DFT results

Formula & Symmetry & Functional & Volume per atom [Å³ per atom] & measured \\
\hline
LaTa2NbN6 & I-4m2 & r²SCAN & 14 & - \\
MnO & P4_2/mnm & r2SCAN+U & 14 & MnO (Fm-3m): volume = 10.98 Å³/atom (diffraction) \\
Mg7V5O12 & Cm & r2SCAN+U & 10 & - \\
Sc2HfSi & P-4 & r²SCAN & 21 & - \\